Computed values

- Li3Pb (Fm-3m): MACE-MPA-0 (machine-learned potential) mean atomic volume 19.2 A^3/atom; vs experimental value: volume 18.69 Å³/atom (diffraction)
- MgZnO2 (Cm, No. 8), uniaxial strain ε = +4.5% along [010]: PBE mean atomic volume 12.4 A^3/atom
- HgZn3Se2Te2 (Pmm2, No. 25): PET-MAD-S 1.6+D3(BJ) (machine-learned potential) mean atomic volume 26.7 A^3/atom
- CoIrRu2CuAl5 (Pm): PBEsol mean atomic volume 12.8 A^3/atom
- D022 MoAl3: SevenNet-l3i5 (machine-learned potential) mean atomic volume 15.2 A^3/atom; vs experimental value: MoAl3 (Cm): volume 15.11 Å³/atom (diffraction)
- NaSn3 (Pm-3m): MACE-MPA-0 (machine-learned potential) mean atomic volume 26.6 A^3/atom
- W2Mo3 (C2/m, No. 12), uniaxial strain ε = +1% along [001]: EAM (force field) mean atomic volume 15.9 A^3/atom
- In2Ga2P2SbAs (Pmm2, No. 25): PBE mean atomic volume 26.5 A^3/atom
- Cd6Se5Te (R3, No. 146): MACE-MPA-0 (machine-learned potential) mean atomic volume 31.3 A^3/atom
- CsCl-type LiAg (Pm-3m, No. 221): r²SCAN mean atomic volume 15.5 A^3/atom; vs experimental value: volume 15.90 Å³/atom (diffraction)
- LiGaO2 (P63/mmc): PET-MAD-S 1.6+D3(BJ) (machine-learned potential) mean atomic volume 10.6 A^3/atom; vs experimental value: LiGaO2 (Pna21): volume 10.75 Å³/atom (diffraction)
- InGaAlAs3 (P3m1, No. 156): PBE mean atomic volume 25.6 A^3/atom
- KF (Fm-3m, No. 225): PBE mean atomic volume 19.9 A^3/atom; vs experimental value: volume 19.11 Å³/atom (diffraction)
- rutile SnO2, uniaxial strain ε = +0.75% along [100]: rigid-ion Morse (force field) mean atomic volume 12.0 A^3/atom; vs experimental value: unstrained SnO2 (P42/mnm): volume 11.97 Å³/atom (diffraction)
- rutile NbO2 (P42/mnm): PBE+U mean atomic volume 12.3 A^3/atom; vs experimental value: NbO2 (I41/a): volume 11.71 Å³/atom (diffraction)
- TiVO4 (Pc): PET-OMat-S (machine-learned potential) mean atomic volume 10.6 A^3/atom
- Ge2SiC2 (R3m, No. 160): PET-MAD-S 1.6 (machine-learned potential) mean atomic volume 13.2 A^3/atom
- Ti3ZrO8 (Pmm2, No. 25): PBEsol mean atomic volume 10.8 A^3/atom
- W10RuNi4 (P4_2/mnm, No. 136): PBE mean atomic volume 14.5 A^3/atom
- Mo4S3Se5 (P3m1, No. 156), (0001)-plane biaxial strain: +0.8%: GFN1-xTB (tight binding) (remark: doubtful: it relaxed to a cell whose proportions differ from the given one's by over 8%) mean atomic volume 19.6 A^3/atom
- PbRuO4 (P-42_1m, No. 113), (100)-plane biaxial strain: -3%: MACE-MPA-0 (machine-learned potential) mean atomic volume 12.7 A^3/atom
- InGa3N4 (P3m1, No. 156), uniaxial strain ε = -0.8% along [0001]: GFN1-xTB (tight binding) mean atomic volume 13.8 A^3/atom
- BeCdNBr (P3m1, No. 156), pressurized to 5 GPa: MACE-MPA-0 (machine-learned potential) mean atomic volume 17.2 A^3/atom
- diamond-cubic Ge (Fd-3m): r²SCAN mean atomic volume 22.9 A^3/atom; vs experimental value: volume 22.64 Å³/atom (298 K, diffraction)